Compound, Space group, Case, Method, Mean atomic volume [Å³/atom], experimental value
MoNi₆Si₆, No. 191, -, DFT (r2SCAN), 11.6, -
In4As3N, P-43m, -, DFT (PBE), 26.0, -
GeSc₂Se₂Te₂, No. 44, (001)-plane biaxial strain: -2%, DFT (LDA), 23.7, -
HfGeSi₂O₈, No. 44, (001)-plane biaxial strain: -2%, PET-MAD-S 1.6+D3(BJ) (machine-learned potential), 9.1, -
titanium disulphide (TiS₂), No. 164, -, optB88-vdW, 19.2, volume 19.14 Å³/atom (diffraction)
layered TiLiO₂, No. 166, uniaxially strained by -1.6% along [11̄00], DFT (PBE), 9.2, -
14H-carborundum, -, -, DFT (PBEsol), 10.4, volume 10.35 Å³/atom (diffraction)
Pb2ZrTiO6, P4/mmm, -, MACE-MPA-0 (machine-learned potential), 13.8, -
Ta₄Mn₃O₁₃, No. 8, -, PBE+U, 14.8, -
MoTiBa₂O₆, No. 225, -, CHGNet 0.3.0 (machine-learned potential), 13.7, -
Si₂CGe, No. 156, uniaxially strained by +0.8% along [112̄0], PET-OMat-S (machine-learned potential), 15.3, -
WVS4, P-6m2, -3% biaxial strain in the (0001) plane, PBE+D3(BJ), 16.1, -
Si2CO6, C222, -, DFT (r2SCAN), 11.5, -
In₂Ag₉Au, No. 65, -, PET-OMAD-S (machine-learned potential), 17.3, -
Ni₂YSi₂, No. 139, uniaxially strained by -2% along [001], DFT (PBEsol), 14.5, unstrained Ni2YSi2 (I4/mmm): volume 14.97 Å³/atom (diffraction)
Cs3Rb, Fm-3m, +1% biaxial strain in the (111) plane, CHGNet 0.3.0 (machine-learned potential), 108.1, -